DFT results

PBEsol predicts that Be2HfCo [Fm-3m] has a volume per atom of 11.3 Å³ per atom. PET-MAD-S 1.6 (machine-learned potential) predicts that Ba2TiSnO6 [Amm2] (+2.4% uniaxial strain along [001]) has a volume per atom of 13.8 Å³ per atom. In experiments on ZnO (P63mc), the volume is 11.80 Å³/atom (diffraction). SevenNet-l3i5+D3(BJ) (machine-learned potential) predicts that rock-salt ZnO [Fm-3m] has a volume per atom of 10.0 Å³ per atom. PBEsol gives monoclinic HfVO$_4$ [P2$_1$/c] a volume per atom of 11.0 Å³ per atom. rSCAN predicts that rhombohedral magnesium silicon arsenide (MgSiAs$_2$) [R$\bar{3}$m] (+1% biaxial strain in the (0001) plane) has a volume per atom of 19.0 Å³ per atom. LDA predicts that hexagonal AlBNSb [P$\bar{6}$m2] has a volume per atom of 19.0 Å³ per atom. EAM (force field) predicts that Ta4MoWCo2 [P4/mmm] (+1.5% biaxial strain in the (110) plane) has a volume per atom of 16.0 Å³ per atom. PET-OMAD-S (machine-learned potential) predicts that monoclinic InGa$_5$N$_6$ [Cm] has a volume per atom of 12.0 Å³ per atom. r2SCAN predicts that orthorhombic FeTeSe [Pmn2$_1$] has a volume per atom of 18.8 Å³ per atom. PET-OMAD-S (machine-learned potential) gives orthorhombic InAl [Cmmm] a volume per atom of 21.5 Å³ per atom. MACE-MPA-0 (machine-learned potential) predicts that monoclinic Hg$_3$ZnSe$_2$TeS [Pm] (+2% biaxial strain in the (001) plane) has a volume per atom of 30.3 Å³ per atom. rVV10 gives L10 PtPd (-1.5% biaxial strain in the (001) plane) a volume per atom of 15.8 Å³ per atom. PBE gives monoclinic SnSi$_3$Ge$_4$ [Cm] (+1.6% biaxial strain in the (001) plane) a volume per atom of 24.3 Å³ per atom. PBE+D3(BJ) gives monoclinic H$_3$GaO$_3$ [P2$_1$/c] a volume per atom of 7.9 Å³ per atom. In experiments on In2Ge2O7 (C2/m) at ambient pressure, the volume is 12.73 Å³/atom (300 K, diffraction). r2SCAN gives pyrochlore indium germanate (at 6 GPa) a volume per atom of 10.3 Å³ per atom. PBEsol predicts that tetragonal HZO (HfZrO$_4$) [P$\bar{4}$m2] (-2% biaxial strain in the (001) plane) has a volume per atom of 10.6 Å³ per atom. PET-OMat-S (machine-learned potential) predicts that monoclinic Ga$_8$P$_5$As$_3$ [Pm] (+0.5% biaxial strain in the (100) plane) has a volume per atom of 22.1 Å³ per atom. PBEsol predicts that orthorhombic HfTi$_3$Si$_4$ [Pmmm] (at 5 GPa) has a volume per atom of 14.4 Å³ per atom. SevenNet-0 (machine-learned potential) gives tetragonal Ti$_2$ZrCN$_2$ [I4/mmm] (-4.5% biaxial strain in the (110) plane) a volume per atom of 10.2 Å³ per atom. vdW-DF-cx gives monoclinic CoAgSb$_4$ [P2$_1$/c] a volume per atom of 22.8 Å³ per atom. r2SCAN gives Pb3HfZr2Se9 [P3m1] a volume per atom of 29.9 Å³ per atom. PBE+D3(BJ) predicts that monoclinic SbVSe$_2$Te$_2$ [P2/m] has a volume per atom of 25.4 Å³ per atom. When ScN (Fm-3m) is measured, the volume is 10.94 Å³/atom (diffraction). SevenNet-0 (machine-learned potential) gives rock-salt scandium nitride a volume per atom of 11.5 Å³ per atom. PBE+D3(BJ) predicts that cubic Cs$_2$CdPbBr$_6$ [Fm$\bar{3}$m] (+2% biaxial strain in the (001) plane) has a volume per atom of 39.0 Å³ per atom.